When ordered SrHf0.5Ti0.5O3 [P4/mmm, no. 123] is calculated with GGA-PBE, the volume is 13.2 Å³/atom. When CoTiO3 [R-3, no. 148] is calculated with rigid-ion Morse (force field), the volume is 10.6 Å³/atom. In experiments on CoTiO3 (R-3), the volume is 10.31 Å³/atom (diffraction).